Crystal; Symmetry; Case; Theory; Remark; Result; experiment
Ga4Al3As7; R3; at 2 GPa; DFT-HSE06; -; "calculated min. direct gap 2.202 eV; reciprocal of the direction-averaged inverse hole effective mass 0.198 m_0"; -
Pt1 Se8 Sn2 V1; P3m1, no. 156; under uniaxial strain of +1.6% in the [0001] direction; MS-PBEl; -; "DOS near EF (about ±0.4 eV) 0.262 states/eV per atom; spin polarization near the Fermi level 52.59 %; maximum site-projected spin moment 1.723 μB"; -
Cr1 Rh1; Pmma, no. 51; +3.6% shear, axes [010] and [001]; DFT-r2SCAN; -; "DOS near EF (about ±0.2 eV) 1.024 states/eV per atom; mean Fermi velocity ⟨vF⟩ 3.489 10⁵ m/s; E_strain 5.515 meV/atom; shear component of the stress tensor 3.880 GPa"; -
ordered LaGe₀.₂₅Si₀.₇₅; Pmm2, no. 25; under biaxial strain of -0.75% in the (001) plane; HISS; -; "DOS near EF (about ±0.2 eV) 0.656 states/eV per atom; E_strain 1.601 meV/atom; mean in-plane stress (negative in compression) -1.323 GPa"; -
Ag2 Ca1 Sn1 Te4; I-42m, no. 121; -; DFT-PBEsol; -; electron effective mass 0.11 m_0; -
MoB; I41/amd; -4.5% uniaxial strain along [001]; DFT-r2SCAN; -; "a 3.153 Å; c-axis lattice parameter 16.20 Å; ρ 8.801 g/cm³; average nearest-neighbor distance ⟨dNN⟩ 2.082 Å; d_min(Mo–first shell) 2.296 Å; maximum first-shell Mo–neighbour separation r_max 2.382 Å"; "unstrained MoB (tetragonal, I41/amd): a = 3.1, c = 16.97 Å; unstrained MoB (α, tetragonal, I41/amd): density = 8.77 g/cm³"
Cd1 Rh1 Te1; F-43m, no. 216; -; DFT-r2SCAN; -; minimum optical phonon frequency ω_min at the Γ point (imaginary modes negative) 114.3 cm⁻¹; -
Pb3 S1 Te2; P3m1, no. 156; -; PBEsol+D3(BJ); doubtful: it includes the strain energy of another functional's geometry; ΔHf -0.17 eV/atom; -
Al1 Cu1 Nb1; Imma, no. 74; -; DFT-r2SCAN; -; "ρ 7.000 g/cm³; average nearest-neighbor distance ⟨dNN⟩ 2.609 Å; a 4.926 Å; cell length b 5.080 Å; c-axis lattice parameter 6.956 Å; average distance from the Nb site to its 16 nearest neighbors 2.949 Å"; -
Hf2 N1 Sc1; P6₃/mmc, no. 194; -; LDA (VWN); -; DOS near EF (about ±0.2 eV) 1.056 states/eV per atom; -
Sc2NiSi4; Ibam; -; DFT-PBEsol; -; ΔHf -0.52 eV/atom; -
Au4 Ca5 Cd1; P4/mmm, no. 123; -; DFT-HSE06; -; calculated bandgap 0.00 eV; -
As1 Ge2 Mg2 P3; Amm2, no. 38; P1 chemical order, 50% hetero-pairs; r²SCAN+SOC; doubtful: it includes the strain energy of another functional's geometry; configurational energy (C2 ordering taken as zero) 125.0 meV/atom; -
Fe1 Ni4 Pt1; Cmmm, no. 65; under biaxial strain of +1.5% in the (100) plane; DFT-PBEsol; -; volume 11.6 Å³ per atom; -
Li2BaNb2O7; I4/mmm; -; WC; -; reciprocal of the direction-averaged inverse hole effective mass 1.436 m_0; -
Cl1 Cs2 F5 Mn1 Na1; I4mm, no. 107; -; PET-OMat-S+D3(BJ) (machine-learned potential); -; "elastic stiffness coefficient c11 57.57 GPa; elastic stiffness coefficient c12 2.68 GPa; elastic stiffness coefficient c13 11.85 GPa; elastic stiffness coefficient c33 66.39 GPa; elastic stiffness coefficient c44 -47.18 GPa"; -
CdI2-type iron dibromide; -; uud state; DFT (LDA); -; total magnetic moment per atom 0.42 μB per atom; FeBr2 (P-3m1): saturation moment per atom = 1.416 μB (in a saturating field, 4.2 K, magnetization above the metamagnetic transition at 3.15 T)
Cd1 Cu7; Fm-3m, no. 225; at a pressure of 5 GPa; optB88-vdW; -; volume 12.6 Å³ per atom; -
Cu2SnGeO6; Pmm2; -0.5% biaxial strain in the (001) plane; DFT (LDA); -; DOS near EF (about ±0.2 eV) 0.464 states/eV per atom; -
Ca2 Mn1 O2 S1 Se1 Zn1; P3m1, no. 156; -; DFT-PBEsol; -; maximum site-projected spin moment 4.196 μB; -
AuSnBi; I4mm; on the lattice of AgSnBi; DFT-HSE06; doubtful; "DOS near EF (about ±0.2 eV) 0.382 states/eV per atom; mean Fermi velocity ⟨vF⟩ 9.381 10⁵ m/s"; -
As1 B7 N3 P3; Imm2, no. 44; at a pressure of 12 GPa; DFT-r2SCAN; -; volume 8.8 Å³ per atom; -
C8H10N14O4; P-1; +2% biaxial strain in the (001) plane, other dimensions held; HSE06+D3; -; calculated min. direct gap 3.505 eV; -
aluminium tetraoxycarbide; Cmc2₁, no. 36; under uniaxial strain of +1% in the [001] direction; DFT-r2SCAN; -; "a 5.723 Å; cell length b 8.501 Å; c-axis lattice parameter 9.181 Å; ρ 2.735 g/cm³; average nearest-neighbor distance ⟨dNN⟩ 1.800 Å; d_min(C–first shell) 1.900 Å"; Al4CO4 (Cmc21): a = 5.76, b = 8.537, c = 9.121 Å (diffraction, on the paper's own axes)